1. delafossite CuInO2 [R-3m], (11-20) surface, 6.6 Å film: DFT (PBEsol) VBM depth below vacuum 4.75 eV
2. TaAsP(010) surface [C2/m, #12], 5.0 Å film: DFT (r2SCAN) average nearest-neighbor distance ⟨dNN⟩ 2.432 Å, slab thickness between the outermost nuclei 3.415 Å, smallest interatomic separation 2.195 Å
3. Ga2GeSiO7(010) surface [Cm, #8], 8.1 Å film: HSE06@PBE EA 5.17 eV
4. TiOBr [Pmmn, #59], two-dimensional crystal, 2 layers: rev-vdW-DF2 (remark: doubtful) energy of cleavage 0.23 J m-2
5. YSc2InN4 [R-3m], neutral In vacancy, 32-atom cell, from the pure elements: DFT (PBEsol) (remark: doubtful) energy of formation 5.08 eV
6. H4NBr [P-43m], (110) surface, 11.2 Å film: DFT (r2SCAN) slab thickness between the outermost nuclei 9.960 Å, smallest interatomic separation 1.018 Å
7. MoSi2-type HfPd2, yttrium atom occupying a hafnium lattice site (Y_Hf), under +2.4% of biaxial strain in the (001) plane, 20% Y: PBE+SOC electronic density of states near the Fermi level (within about 0.4 eV) 0.604 states/eV per atom
8. 3R-MoS2 [R3m, #160], two-dimensional crystal, 1 layer: DFT (LDA) VBM depth below vacuum 6.18 eV; vs observed: MoS2 (2H monolayer, P63/mmc): ionisation energy = 6.02 eV (monolayer, UPS)
9. Ga2In2AsSb3 [Cm, #8]: PET-OMat-S (machine-learned potential) incompressibility 43 GPa
10. Ga2SeS, two-dimensional crystal: DFT (LDA) (remark: doubtful) directionally averaged hole effective mass (harmonic mean) 4.037 m₀
11. MoCo3(111) surface [Pm-3m, #221], 8.2 Å film: DFT (PBEsol) electronic density of states near the Fermi level (within about 0.2 eV) 1.220 states/eV per atom, spin polarization ratio near the Fermi energy -25.89 %, maximum local spin moment 0.544 μB
12. Mn2AlSb [P21, #4]: revPBE (remark: doubtful: it includes the strain energy of another functional's geometry) formation energy from the elements 0.02 eV per atom
13. ZrPCl [P3m1, #156], two-dimensional crystal, 2 layers: HSE06@PBE computed band gap 2.12 eV
14. NbSi2 [P3112, #151], tantalum atom occupying a niobium lattice site (Ta_Nb), 1 in 9: PET-OMat-S (machine-learned potential) substitutional energy 0.19 eV
15. CGeSi6 [P3m1]: DFT (r2SCAN) electronic density of states near the Fermi level (within about 0.4 eV) 0.088 states/eV per atom
16. zinc-blende SnC [F-43m, #216]: HSE06@PBE computed band gap 1.57 eV
17. ZrGeO4 [I-4m2, #119]: HSE06@PBE computed lowest direct bandgap 4.742 eV
18. In2CTe [R3m, #160]: DFT (PBEsol) formation energy from the elements 0.50 eV per atom
19. Cd4Se3S [P-43m, #215], neutral cadmium vacancy (V_Cd), 32-atom cell, from the pure elements: RPBE (remark: doubtful: it includes the strain energy of another functional's geometry) energy of formation 3.34 eV
20. cubic GaSb(110) surface, 10.8 Å film: hybrid DFT (HSE06) EA 3.80 eV; vs observed: electron affinity = 4.06 eV (single crystal, (110) face, photoelectric threshold minus gap)
21. BaSrLiReO6 [F-43m, #216]: DFT (PBE) (remark: doubtful) directionally averaged hole effective mass (harmonic mean) 1.851 m₀
22. anti-NiAs-type NbN(10-10) surface, 7.7 Å film: DFT (PBEsol) electronic density of states near the Fermi level (within about 0.2 eV) 0.483 states/eV per atom
23. MgAl [R-3m], Ge substituting for Al, 1 in 16: DFT (r2SCAN) (remark: doubtful: it includes the strain energy of another functional's geometry) substitutional energy -0.07 eV
24. HfZrS4 [C2/m, #12]: PBE+D3(BJ) volume per atom 21.7 Å3/atom